compound & space group & case & method & remark & result & expt. \\
\hline
ScAlN2 & R-3m & (11-20) surface, 7.6 Å film & GGA-PBEsol & - & EA 3.31 eV & - \\
(100)-oriented α-cristobalite-like CO$_{2}$ surface & - & 8.2 Å thin film & HSE06@PBE & - & calculated direct band gap 7.337 eV & - \\
NiBr$_{2}$ & No. 166 & 2D form, 3L & DFT-LDA & - & EA 5.67 eV & - \\
Sr$_{2}$PbSn$_{3}$O$_{6}$ & - & 2D form & GGA-PBE & doubtful & ionization energy 2.02 eV & - \\
HfTi3Si4 & Pm & Sc substituting for Hf, 1 in 4 & r²SCAN & - & near-Fermi-level density of states (DOS, window half-width ≈ 0.4 eV) 0.360 states/eV per atom & - \\
(11$\bar{2}$0)-oriented InGaZnO$_{4}$ surface & No. 160 & 6.6 Å thin film & DFT-LDA & - & EA 4.96 eV & - \\
MgYAg & No. 157 & V$_{Y}^{×}$ defect, 27-site supercell, all Δμ = 0 relative to the elemental phases & r²SCAN & - & defect formation energy 2.48 eV & - \\
cubic NbC & - & Ta$_{Nb}$ defect, 1/16 substitution & revTPSS & - & near-Fermi-level density of states (DOS, window half-width ≈ 0.4 eV) 0.361 states/eV per atom & - \\
(0001)-oriented Ti$_{3}$Pb surface & No. 194 & 4.7 Å thin film & GGA-PBEsol & - & work function φ 4.23 eV & - \\
W$_{2}$MoS$_{4}$Se$_{2}$ & - & V$_{S}^{×}$ defect (site 2 of 4) in a sheet, 27-atom supercell & GGA-PBEsol & doubtful & EA 4.54 eV & - \\
(11$\bar{2}$0)-oriented CuPt-ordered GaP$_{0.5}$As$_{0.5}$ surface & - & 5.9 Å thin film & GGA-PBE & - & ionization energy 5.22 eV & - \\
(111)-oriented C surface & No. 227 & 14.4 Å layer with hydrogen surface passivation & DFT-LDA & - & EA 0.98 eV & - \\
(11$\bar{2}$0)-oriented ordered Cd$_{0.5}$Hg$_{0.5}$Se surface & No. 156 & 4.3 Å thin film & GGA-PBE & - & ionization energy 5.58 eV & - \\
(11$\bar{2}$0)-oriented hcp Al surface & - & 11.4 Å thin film & PET-MAD-S 1.6 (machine-learned potential) & - & surface energy per unit area 1.07 J/m2 & Al (Fm-3m): mean surface energy 1.1 J/m² (300 K, approximate) \\
orthorhombic CaCl2 & Pnnm & - & r²SCAN & - & unit-cell edge length a 6.237 Å; lattice constant b 6.494 Å; c-axis lattice parameter 4.158 Å; density ρ 2.189 g/cc; mean NN distance 2.745 Å; shortest nearest-neighbor distance 2.745 Å & a = 6.261, b = 6.429, c = 4.167 Å (298 K, X-ray powder diffraction, on the paper's own axes), density 2.1 g/cm³ (298 K) \\
Mg2Y4Ni2CuAg & Amm2 & - & GGA-PBE & - & atomic volume 21.8 Å³ per atom & - \\
(11$\bar{2}$0)-oriented SrIn$_{2}$P$_{2}$ surface & No. 194 & 8.3 Å thin film & GGA-PBE & - & ionization energy 3.63 eV & - \\
(010)-oriented ordered PbZr$_{0.5}$Ti$_{0.5}$O$_{3}$ surface & No. 38 & 12.0 Å thin film & DFT-LDA & - & EA 3.46 eV & - \\
Pt & - & - & GGA-PBEsol & - & Drude plasma energy ħω_p averaged over directions 8.877 eV; directionally averaged resistivity–mean free path product 3.453 10⁻¹⁶ Ω m² & plasma energy 5.15 eV (fcc, optical) \\
(100)-oriented Ni$_{3}$Fe surface & No. 59 & 4.0 Å thin film & r²SCAN & - & near-Fermi-level density of states (DOS, window half-width ≈ 0.2 eV) 0.950 states/eV per atom; spin polarization near E$_{F}$ -71.22 %; highest spin magnetic moment among all atomic sites 3.159 μB & - \\
HfSeTe & No. 156 & 2D form, 3L & vdW-DF-cx & doubtful & work function φ 4.99 eV & - \\
orthorhombic Ta$_{2}$NiSe$_{5}$ & - & 2D form, 1-layer slab & PBE+D3(BJ) & - & mean NN distance 2.469 Å; separation of the outermost nuclei along the surface normal 4.405 Å; unit-cell edge length a 3.448 Å; lattice constant b 15.55 Å & - \\
(110)-oriented NbZrCN surface & No. 123 & 4.5 Å thin film & GGA-PBE & doubtful: it includes the strain energy of another functional's geometry & surface energy per unit area 1.40 J/m2 & - \\
ordered GaSe$_{0.5}$S$_{0.5}$ & No. 156 & V$_{Se}^{×}$ defect (site 1 of 2), 32-site supercell, all Δμ = 0 relative to the elemental phases & PBE+D3(BJ) & - & defect formation energy 2.67 eV & - \\
(110)-oriented Sr$_{2}$SnBiP$_{2}$ surface & No. 99 & 6.3 Å thin film & r²SCAN & - & surface energy per unit area 0.40 J/m2 & - \\
ordered InTe$_{0.5}$Se$_{0.5}$ & No. 8 & 2D form, 2L & r2SCAN+D3(BJ) & - & cleaving energy 0.24 J/m2 & - \\
Zr6CoAlGa & P-6 & - & GGA-PBEsol & - & atomic volume 19.3 Å³ per atom & - \\
(110)-oriented Ti$_{4}$AgCu surface & No. 123 & 6.2 Å thin film & r²SCAN & - & near-Fermi-level density of states (DOS, window half-width ≈ 0.2 eV) 1.600 states/eV per atom & - \\
WSiC$_{2}$ & No. 156 & Al$_{Si}$ defect (site 2 of 3), 1/12 substitution & GGA-PBE & - & near-Fermi-level density of states (DOS, window half-width ≈ 0.4 eV) 0.354 states/eV per atom & - \\
Cd4Mg2S3Se3 & P-3m1 & - & r²SCAN & doubtful: the average over energy may be far from the value at the Fermi level itself, and can even change the other way & near-Fermi-level density of states (DOS, window half-width ≈ 0.4 eV) 0.034 states/eV per atom & - \\
Cd$_{2}$PCl & No. 160 & Se$_{Cl}$ defect, at a (0001) biaxial strain of +2.4% (ordered structure's axes), site fraction 1/7 & PW91 & doubtful: it includes the strain energy of another functional's geometry & ΔE$_{sub}$ 0.14 eV & - \\
(11$\bar{2}$0)-oriented ordered KCl$_{0.5}$Br$_{0.5}$ surface & No. 166 & 4.5 Å thin film & GGA-PBEsol & - & surface energy per unit area 0.22 J/m2 & - \\